DFT results

LiSrBi (P4/nmm)
functional: DFT-HSE06
calculated smallest valence-to-conduction band gap at the same k-point: 1.219 eV

Hg₂ZnSeTe₂ (Imm2), at 6 GPa
functional: PBEsol0
calculated smallest valence-to-conduction band gap at the same k-point: 1.153 eV

AgInSO₅ (C2/c)
functional: DD-RSH-CAM
calculated smallest valence-to-conduction band gap at the same k-point: 5.581 eV

tetragonal germanium dioxide
functional: revM11
calculated smallest valence-to-conduction band gap at the same k-point: 9.679 eV
observed: band gap = 4.68 eV (rutile)

Bi2O3 (P-421c)
functional: TASK
calculated smallest valence-to-conduction band gap at the same k-point: 2.850 eV
observed: band gap = 2.58 eV (β, tetragonal)

AlGaTe₃ (Cc)
functional: DFT-r2SCAN
calculated smallest valence-to-conduction band gap at the same k-point: 1.016 eV

CsK2TlCl4 (P2/m)
functional: DFT-HSE06
calculated smallest valence-to-conduction band gap at the same k-point: 5.174 eV
hole effective mass (harmonic mean over directions): 1.891 m0
VRH shear modulus G: 7.95 GPa
E_Hill: 20.48 GPa
Poisson's ratio νH in the Hill approximation: 0.288
polycrystalline longitudinal elastic wave velocity vl: 2.858 km s⁻¹

Rb₂SeCl₄IBr (I4mm)
functional: r2SCANh
calculated smallest valence-to-conduction band gap at the same k-point: 2.882 eV

BN (F-43m)
functional: revM11
calculated smallest valence-to-conduction band gap at the same k-point: 16.04 eV
observed: BN (hexagonal (layered), P63/mmc): smallest direct gap = 6.42 eV (film, 300 K, photocurrent excitation spectroscopy)

NaCd₂AlSe₄ (I4̄), at 2 GPa
functional: DFT-HSE06
calculated smallest valence-to-conduction band gap at the same k-point: 2.534 eV

rhombohedral cesium germanium iodide
functional: SOGGA
calculated smallest valence-to-conduction band gap at the same k-point: 0.179 eV
observed: band gap = 1.53 eV

Rb2YScSe4 (P2/m), +2.4% uniaxial strain along [001]
functional: DD-r2SCANH
calculated smallest valence-to-conduction band gap at the same k-point: 3.079 eV